First-principles data

Within r²SCAN, Sc5InAl2 (space group I4/mcm) is found to have a ħω_p of 1.92 eV, an rms Fermi velocity ⟨v_F²⟩^(1/2) of 2.12 ×10⁵ m/s, a resistivity–mean free path product (ρλ) of 30.8 ×10⁻¹⁶ Ω m², a lowest free-carrier plasma energy of 1.80 eV, a ħω_p (max) of 1.99 eV and an electrical resistivity times electron mean free path (ρ·λ) for transport along the best axis of 28.7 ×10⁻¹⁶ Ω m².

La3Mg4Al2 (space group C2/m) was studied in r²SCAN, where its ħω_p equals 2.59 eV, its rms Fermi velocity ⟨v_F²⟩^(1/2) equals 3.15 ×10⁵ m/s, its resistivity–mean free path product (ρλ) equals 25.2 ×10⁻¹⁶ Ω m², its lowest free-carrier plasma energy equals 2.14 eV, its ħω_p (max) equals 2.88 eV and its electrical resistivity times electron mean free path (ρ·λ) for transport along the best axis equals 21.2 ×10⁻¹⁶ Ω m².

Within r²SCAN, FePt8Cu2 (space group C2/m) is found to have a ħω_p of 2.48 eV, an rms Fermi velocity ⟨v_F²⟩^(1/2) of 2.09 ×10⁵ m/s, a resistivity–mean free path product (ρλ) of 19.2 ×10⁻¹⁶ Ω m², a lowest free-carrier plasma energy of 2.44 eV, a ħω_p (max) of 2.53 eV and an electrical resistivity times electron mean free path (ρ·λ) for transport along the best axis of 17.0 ×10⁻¹⁶ Ω m².

SrRh2GaSn (space group P4/nmm) was studied in r²SCAN, where its ħω_p equals 3.75 eV, its rms Fermi velocity ⟨v_F²⟩^(1/2) equals 4.94 ×10⁵ m/s, its resistivity–mean free path product (ρλ) equals 18.0 ×10⁻¹⁶ Ω m², its lowest free-carrier plasma energy equals 3.09 eV, its ħω_p (max) equals 4.04 eV and its electrical resistivity times electron mean free path (ρ·λ) for transport along the best axis equals 15.4 ×10⁻¹⁶ Ω m².

Ce2BiN (space group P4/nmm) was studied in r2SCAN+rVV10, where its ħω_p equals 1.25 eV, its rms Fermi velocity ⟨v_F²⟩^(1/2) equals 1.67 ×10⁵ m/s, its resistivity–mean free path product (ρλ) equals 82.0 ×10⁻¹⁶ Ω m², its lowest free-carrier plasma energy equals 0.43 eV, its ħω_p (max) equals 1.50 eV and its electrical resistivity times electron mean free path (ρ·λ) for transport along the best axis equals 58.4 ×10⁻¹⁶ Ω m².

Within r²SCAN, NbVSnC (space group P-3m1) is found to have a ħω_p of 4.52 eV, an rms Fermi velocity ⟨v_F²⟩^(1/2) of 4.76 ×10⁵ m/s, a resistivity–mean free path product (ρλ) of 12.4 ×10⁻¹⁶ Ω m², a lowest free-carrier plasma energy of 2.63 eV, a ħω_p (max) of 5.21 eV and an electrical resistivity times electron mean free path (ρ·λ) for transport along the best axis of 9.32 ×10⁻¹⁶ Ω m².

Within r²SCAN, Sc2MgZn16 (space group R3m) is found to have a ħω_p of 4.11 eV, an rms Fermi velocity ⟨v_F²⟩^(1/2) of 6.40 ×10⁵ m/s, a resistivity–mean free path product (ρλ) of 19.7 ×10⁻¹⁶ Ω m², a lowest free-carrier plasma energy of 4.03 eV, a ħω_p (max) of 4.27 eV and an electrical resistivity times electron mean free path (ρ·λ) for transport along the best axis of 19.1 ×10⁻¹⁶ Ω m².

tetragonal NiZn was studied in r²SCAN, where its ħω_p equals 6.48 eV, its rms Fermi velocity ⟨v_F²⟩^(1/2) equals 8.27 ×10⁵ m/s, its resistivity–mean free path product (ρλ) equals 9.80 ×10⁻¹⁶ Ω m², its lowest free-carrier plasma energy equals 5.52 eV, its ħω_p (max) equals 8.07 eV and its electrical resistivity times electron mean free path (ρ·λ) for transport along the best axis equals 6.31 ×10⁻¹⁶ Ω m².

RhCuZn2 (space group P4/mmm) was studied in r²SCAN, where its ħω_p equals 5.09 eV, its rms Fermi velocity ⟨v_F²⟩^(1/2) equals 8.13 ×10⁵ m/s, its resistivity–mean free path product (ρλ) equals 15.9 ×10⁻¹⁶ Ω m², its lowest free-carrier plasma energy equals 4.70 eV, its ħω_p (max) equals 5.80 eV and its electrical resistivity times electron mean free path (ρ·λ) for transport along the best axis equals 12.5 ×10⁻¹⁶ Ω m².

V5W5Si6 (space group Cm) was studied in r²SCAN, where its ħω_p equals 2.28 eV, its rms Fermi velocity ⟨v_F²⟩^(1/2) equals 2.11 ×10⁵ m/s, its resistivity–mean free path product (ρλ) equals 21.6 ×10⁻¹⁶ Ω m², its lowest free-carrier plasma energy equals 2.20 eV, its ħω_p (max) equals 2.37 eV and its electrical resistivity times electron mean free path (ρ·λ) for transport along the best axis equals 19.0 ×10⁻¹⁶ Ω m².

Within r²SCAN, RbAgF3 (space group I4/mcm) is found to have a ħω_p of 2.53 eV, an rms Fermi velocity ⟨v_F²⟩^(1/2) of 4.24 ×10⁵ m/s, a resistivity–mean free path product (ρλ) of 34.4 ×10⁻¹⁶ Ω m², a lowest free-carrier plasma energy of 2.27 eV, a ħω_p (max) of 2.97 eV and an electrical resistivity times electron mean free path (ρ·λ) for transport along the best axis of 24.2 ×10⁻¹⁶ Ω m².

La2Pd3ZnGa4 (space group P-4m2) was studied in r²SCAN, where its ħω_p equals 4.31 eV, its rms Fermi velocity ⟨v_F²⟩^(1/2) equals 4.48 ×10⁵ m/s, its resistivity–mean free path product (ρλ) equals 12.9 ×10⁻¹⁶ Ω m², its lowest free-carrier plasma energy equals 3.15 eV, its ħω_p (max) equals 4.79 eV and its electrical resistivity times electron mean free path (ρ·λ) for transport along the best axis equals 10.4 ×10⁻¹⁶ Ω m².

Within r²SCAN, Pu2Al3Ge (space group R-3m) is found to have a ħω_p of 2.02 eV, an rms Fermi velocity ⟨v_F²⟩^(1/2) of 2.00 ×10⁵ m/s, a resistivity–mean free path product (ρλ) of 27.4 ×10⁻¹⁶ Ω m², a lowest free-carrier plasma energy of 1.96 eV, a ħω_p (max) of 2.14 eV and an electrical resistivity times electron mean free path (ρ·λ) for transport along the best axis of 26.9 ×10⁻¹⁶ Ω m².

Within r²SCAN, MnInCr4S8 (space group F-43m) is found to have a ħω_p of 2.02 eV, an rms Fermi velocity ⟨v_F²⟩^(1/2) of 2.95 ×10⁵ m/s, a resistivity–mean free path product (ρλ) of 36.9 ×10⁻¹⁶ Ω m² and a degree of transport spin polarisation of 53 %.

Mo2Rh3Ir3 (space group Pm) was studied in r²SCAN, where its ħω_p equals 4.98 eV, its rms Fermi velocity ⟨v_F²⟩^(1/2) equals 4.48 ×10⁵ m/s, its resistivity–mean free path product (ρλ) equals 9.61 ×10⁻¹⁶ Ω m², its lowest free-carrier plasma energy equals 4.78 eV, its ħω_p (max) equals 5.30 eV and its electrical resistivity times electron mean free path (ρ·λ) for transport along the best axis equals 8.89 ×10⁻¹⁶ Ω m².

Within r²SCAN, ScHfRuRh (space group P4mm) is found to have a ħω_p of 3.75 eV, an rms Fermi velocity ⟨v_F²⟩^(1/2) of 5.49 ×10⁵ m/s, a resistivity–mean free path product (ρλ) of 21.3 ×10⁻¹⁶ Ω m², a lowest free-carrier plasma energy of 3.22 eV, a ħω_p (max) of 3.99 eV and an electrical resistivity times electron mean free path (ρ·λ) for transport along the best axis of 18.3 ×10⁻¹⁶ Ω m².

Sc4AgGa2Al (space group R-3m) was studied in r²SCAN, where its ħω_p equals 2.97 eV, its rms Fermi velocity ⟨v_F²⟩^(1/2) equals 3.05 ×10⁵ m/s, its resistivity–mean free path product (ρλ) equals 18.9 ×10⁻¹⁶ Ω m², its lowest free-carrier plasma energy equals 2.88 eV, its ħω_p (max) equals 3.15 eV and its electrical resistivity times electron mean free path (ρ·λ) for transport along the best axis equals 17.4 ×10⁻¹⁶ Ω m².

ScCo2B4 (space group Immm) was studied in r²SCAN, where its ħω_p equals 2.75 eV, its rms Fermi velocity ⟨v_F²⟩^(1/2) equals 2.72 ×10⁵ m/s, its resistivity–mean free path product (ρλ) equals 18.8 ×10⁻¹⁶ Ω m², its lowest free-carrier plasma energy equals 1.58 eV, its ħω_p (max) equals 3.78 eV and its electrical resistivity times electron mean free path (ρ·λ) for transport along the best axis equals 10.0 ×10⁻¹⁶ Ω m².

Within r²SCAN, LaNi2Cu9 (space group I41/amd) is found to have a ħω_p of 3.38 eV, an rms Fermi velocity ⟨v_F²⟩^(1/2) of 3.45 ×10⁵ m/s, a resistivity–mean free path product (ρλ) of 16.0 ×10⁻¹⁶ Ω m², a lowest free-carrier plasma energy of 3.30 eV, a ħω_p (max) of 3.54 eV and an electrical resistivity times electron mean free path (ρ·λ) for transport along the best axis of 14.6 ×10⁻¹⁶ Ω m².

Within r²SCAN, Ca2Au (space group Pnma) is found to have a ħω_p of 3.06 eV, an rms Fermi velocity ⟨v_F²⟩^(1/2) of 3.80 ×10⁵ m/s, a resistivity–mean free path product (ρλ) of 21.5 ×10⁻¹⁶ Ω m², a lowest free-carrier plasma energy of 2.72 eV, a ħω_p (max) of 3.35 eV and an electrical resistivity times electron mean free path (ρ·λ) for transport along the best axis of 19.4 ×10⁻¹⁶ Ω m².

Within r²SCAN, CaYAg2 (space group P4/mmm) is found to have a ħω_p of 5.00 eV, an rms Fermi velocity ⟨v_F²⟩^(1/2) of 5.82 ×10⁵ m/s, a resistivity–mean free path product (ρλ) of 12.4 ×10⁻¹⁶ Ω m², a lowest free-carrier plasma energy of 4.64 eV, a ħω_p (max) of 5.16 eV and an electrical resistivity times electron mean free path (ρ·λ) for transport along the best axis of 11.9 ×10⁻¹⁶ Ω m².

Ca2LaAu3 (space group P4/mmm) was studied in r²SCAN, where its ħω_p equals 5.02 eV, its rms Fermi velocity ⟨v_F²⟩^(1/2) equals 6.25 ×10⁵ m/s, its resistivity–mean free path product (ρλ) equals 13.0 ×10⁻¹⁶ Ω m², its lowest free-carrier plasma energy equals 4.52 eV, its ħω_p (max) equals 5.26 eV and its electrical resistivity times electron mean free path (ρ·λ) for transport along the best axis equals 11.7 ×10⁻¹⁶ Ω m².

Within r2SCAN+rVV10, Ce4SnSe3 (space group I4/mmm) is found to have a ħω_p of 2.53 eV, an rms Fermi velocity ⟨v_F²⟩^(1/2) of 3.53 ×10⁵ m/s, a resistivity–mean free path product (ρλ) of 28.2 ×10⁻¹⁶ Ω m², a lowest free-carrier plasma energy of 1.75 eV, a ħω_p (max) of 2.84 eV and an electrical resistivity times electron mean free path (ρ·λ) for transport along the best axis of 22.8 ×10⁻¹⁶ Ω m².

Within r²SCAN, Ca2LaAg (space group P4mm) is found to have a ħω_p of 2.18 eV, an rms Fermi velocity ⟨v_F²⟩^(1/2) of 2.78 ×10⁵ m/s, a resistivity–mean free path product (ρλ) of 31.6 ×10⁻¹⁶ Ω m², a lowest free-carrier plasma energy of 1.66 eV, a ħω_p (max) of 2.40 eV and an electrical resistivity times electron mean free path (ρ·λ) for transport along the best axis of 27.5 ×10⁻¹⁶ Ω m².

ScHf2Zr5 (space group I4/mmm) was studied in r²SCAN, where its ħω_p equals 5.06 eV, its rms Fermi velocity ⟨v_F²⟩^(1/2) equals 3.96 ×10⁵ m/s, its resistivity–mean free path product (ρλ) equals 8.06 ×10⁻¹⁶ Ω m², its lowest free-carrier plasma energy equals 4.97 eV, its ħω_p (max) equals 5.11 eV and its electrical resistivity times electron mean free path (ρ·λ) for transport along the best axis equals 7.94 ×10⁻¹⁶ Ω m².

Y2In3 (space group Cmce) was studied in r²SCAN, where its ħω_p equals 3.64 eV, its rms Fermi velocity ⟨v_F²⟩^(1/2) equals 4.48 ×10⁵ m/s, its resistivity–mean free path product (ρλ) equals 17.6 ×10⁻¹⁶ Ω m², its lowest free-carrier plasma energy equals 2.53 eV, its ħω_p (max) equals 4.58 eV and its electrical resistivity times electron mean free path (ρ·λ) for transport along the best axis equals 12.4 ×10⁻¹⁶ Ω m².

AsTe2 (space group Pnma) was studied in r2SCAN+rVV10, where its ħω_p equals 5.86 eV, its rms Fermi velocity ⟨v_F²⟩^(1/2) equals 11.4 ×10⁵ m/s, its resistivity–mean free path product (ρλ) equals 16.7 ×10⁻¹⁶ Ω m², its lowest free-carrier plasma energy equals 0.83 eV, its ħω_p (max) equals 7.28 eV and its electrical resistivity times electron mean free path (ρ·λ) for transport along the best axis equals 11.1 ×10⁻¹⁶ Ω m².

Within r²SCAN, Ca2Au15Bi2 (space group R-3m) is found to have a ħω_p of 4.07 eV, an rms Fermi velocity ⟨v_F²⟩^(1/2) of 6.26 ×10⁵ m/s, a resistivity–mean free path product (ρλ) of 20.2 ×10⁻¹⁶ Ω m², a lowest free-carrier plasma energy of 3.45 eV, a ħω_p (max) of 5.09 eV and an electrical resistivity times electron mean free path (ρ·λ) for transport along the best axis of 13.9 ×10⁻¹⁶ Ω m².

4H-NbSe2 (space group P-6m2) was studied in r2SCAN+rVV10, where its ħω_p equals 1.42 eV, its rms Fermi velocity ⟨v_F²⟩^(1/2) equals 2.25 ×10⁵ m/s, its resistivity–mean free path product (ρλ) equals 66.7 ×10⁻¹⁶ Ω m², its lowest free-carrier plasma energy equals 0.93 eV, its ħω_p (max) equals 1.61 eV and its electrical resistivity times electron mean free path (ρ·λ) for transport along the best axis equals 50.0 ×10⁻¹⁶ Ω m². In experiments on NbSe2 (P63/mmc), the plasma energy is 1.21 eV (along c, from the integrated optical conductivity, on a single crystal).

Within r²SCAN, Hf2NbVGe2 (space group Immm) is found to have a ħω_p of 4.06 eV, an rms Fermi velocity ⟨v_F²⟩^(1/2) of 5.09 ×10⁵ m/s, a resistivity–mean free path product (ρλ) of 16.0 ×10⁻¹⁶ Ω m², a lowest free-carrier plasma energy of 3.44 eV, a ħω_p (max) of 4.47 eV and an electrical resistivity times electron mean free path (ρ·λ) for transport along the best axis of 13.8 ×10⁻¹⁶ Ω m².

Within r²SCAN, SrRhC2 (space group P41) is found to have a ħω_p of 2.68 eV, an rms Fermi velocity ⟨v_F²⟩^(1/2) of 3.63 ×10⁵ m/s, a resistivity–mean free path product (ρλ) of 26.3 ×10⁻¹⁶ Ω m², a lowest free-carrier plasma energy of 2.15 eV, a ħω_p (max) of 3.50 eV and an electrical resistivity times electron mean free path (ρ·λ) for transport along the best axis of 16.9 ×10⁻¹⁶ Ω m².

Within r²SCAN, Sr3MgGa2 (space group P4/mmm) is found to have a ħω_p of 4.30 eV, an rms Fermi velocity ⟨v_F²⟩^(1/2) of 5.97 ×10⁵ m/s, a resistivity–mean free path product (ρλ) of 16.7 ×10⁻¹⁶ Ω m², a lowest free-carrier plasma energy of 3.70 eV, a ħω_p (max) of 4.58 eV and an electrical resistivity times electron mean free path (ρ·λ) for transport along the best axis of 15.4 ×10⁻¹⁶ Ω m².